compound, space group, case, measured, functional, remark, magnetic moment [μB/atom]
Mn2Zr2CGe2, I4/mmm, -, -, HSE03, -, 1.06
Hf2Fe3Sn, "P6_3/mmc, #194", "(10-10) surface plane, 13.1 Å film", -, DFT (r2SCAN), -, 0.87
β-Cu2V2O7, -, -, -, r²SCAN+rVV10, not the ground state, 0.18
Tb2Pd2In, P4/mbm, "(100) surface, 3.8 Å film", -, PBEsol+SOC, -, 2.30
CaCr2O6, C2/m, -, -, DFT (r2SCAN), -, 0.22
Ir2NiO6, "P4_2/mnm, #136", "(100) surface plane, 8.9 Å film", -, DFT-PBEsol, -, 0.02
Rh2Pd13, P-1, "(001) surface, 7.6 Å film", -, hybrid DFT (HSE06), -, 0.61
TiMn2Al, "Fm-3m, #225", "(110) surface plane, 4.2 Å film", -, DFT (r2SCAN), doubtful, 1.17
BiMnO3, "Pnma, #62", -, BiMnO3 (perovskite): saturation moment per atom = 0.72 μB, hybrid DFT (HSE06), -, 0.80
TiCo8, I4/mmm, -, -, DFT (r2SCAN), doubtful, 1.38
AgMnBr3, "C2/m, #12", "(110) surface plane, 11.5 Å film", -, DFT-PBEsol, -, 1.00
AmI2, "P2_1/c, #14", -, -, DFT (r2SCAN), -, 2.33
CrAl, -, "(110)-oriented slab, about 11 Å thick, with In for the outermost Al", -, DFT (LDA), doubtful, 0.20
Y6MnSn2, -, "(10-10)-oriented slab, about 14 Å thick (on the ordered crystal's own axes), with Pb for the outermost Sn", -, DFT-PBEsol, -, 0.00
Mg2Co3Ga, P63/mmc, -, -, DFT-PBEsol, -, 0.59
TiNi6Ge6, "P6/mmm, #191", "(10-11) surface plane, 11.3 Å film", -, DFT (r2SCAN), -, 0.03
Ru2IrCo, "P-6m2, #187", -, -, DFT-PBEsol, -, 0.24
Co4PtNi, P6/mmm, "(11-20) surface, 8.0 Å film", -, DFT-PBEsol, -, 1.38
CoPt5, "Cmmm, #65", "(010) surface plane, 11.6 Å film", -, N12, -, 0.55
Fe10Si, "C2/m, #12", "(100) surface plane, 9.9 Å film", -, hybrid DFT (HSE06), -, 2.62
Rh3Co7, "Amm2, #38", -, -, DFT (LDA), -, 1.28
inverse Heusler Mn2FeGa, "F-43m, #216", -, "Mn2FeGa (tetragonal Heusler (D0_22-type), I4/mmm): saturation moment per atom = 0.1775 μB (5 K, magnetometry)", DFT (r2SCAN), -, 1.75
Fe4CoPt2Ni, "P4mm, #99", "(110) surface plane, 7.5 Å film", -, DFT-PBEsol, -, 1.84
NpSb, "Fm-3m, #225", "(001) surface plane, 12.2 Å film", -, DFT-PBEsol, -, 1.99
RbVBr3, "P6_3/mmc, #194", "(10-10) surface plane, 19.0 Å film", -, DFT (r2SCAN), -, 0.60
VSnO2, "R-3m, #166", "(11-20) surface plane, 9.1 Å film", -, hybrid DFT (HSE06), -, 0.43
VCo8, I4/mmm, "(110) surface, 20.9 Å film", -, DFT (r2SCAN), doubtful, 1.32
LaVOSe2, "C2/m, #12", "(010) surface plane, 3.9 Å film", -, hybrid DFT (HSE06), -, 0.40
CoNiCu6, "P3m1, #156", "(11-20) surface plane, 5.0 Å film", -, DFT-PBEsol, -, 0.26
Ba2CaRuFe2O9, P-3m1, -, -, PBEsol+U, -, 0.79
PuOsB4, "Cmmm, #65", "(010) surface plane, 4.7 Å film", -, DFT (LDA), not the ground state, 0.66
FeRh5Ga4, "P4/mmm, #123", "(110) surface plane, 8.4 Å film", -, DFT-PBEsol, -, 0.42